Calculated properties

At the GGA-PBEsol level, wurtzite GaAs (P63mc) shows a density of 5.292 g/cm³, a mean distance to the nearest neighbour of 2.449 Å, a lattice constant a of 3.991 Å, a lattice constant c of 6.580 Å and a mean distance from the As site to its 4 nearest neighbours of 2.452 Å. As measured, it has a = 3.989, c = 6.564 Å (powder). As measured, GaAs (zincblende, F-43m) has a density of 5.31 g/cm³ (300 K).
According to mBJ, W₂ZnCdO₈ (P2) (+3% (100) biaxial strain) (remark: doubtful) has a hole mass (harmonic mean over directions) of 1.397 m_e.
At the SevenNet-l3i5 (machine-learned potential) level, Zr₂HfBa₃O₉ (P4/mmm) shows a volume of 15.2 Å³/atom.
According to GGA-PBE, orthorhombic magnesium silicon nitride (Pna2₁) has a mean electron effective mass of 0.35 m_e.